WC predicts that orthorhombic Sc2InGaN4 (Amm2) (-3.6% uniaxial deformation along [100]) has a theoretical band gap Eg of 1.27 eV.

DSH predicts that alpha-MoO3 has a theoretical band gap Eg of 4.10 eV. As measured, MoO3 (Pnma) has a band gap of 3.2 eV (orthorhombic alpha-MoO3).

PBEsol gives AlN (P42/mnm) a theoretical band gap Eg of 3.76 eV. As measured, AlN (hexagonal, P63mc) has a band gap of 6.28 eV (0 K).

vdW-DF3-opt2 gives monoclinic NaHTe (P21/m) a theoretical band gap Eg of 1.88 eV.

rSCAN gives cubic MgZrRuRh (F-43m) a theoretical band gap Eg of 0.00 eV.

PBEsol+DMFT predicts that tetragonal Sr4NiAu (P4/mmm) has a theoretical band gap Eg of 0.00 eV.

HSE06 predicts that cubic diamond (C) ((110)-plane biaxial strain: +3%) has a theoretical band gap Eg of 5.00 eV. In experiments on unstrained C (diamond, Fd-3m), the band gap is 5.4 eV (0 K).

HSE06 predicts that Sr2SeTe (P4/mmm) has a theoretical band gap Eg of 2.70 eV.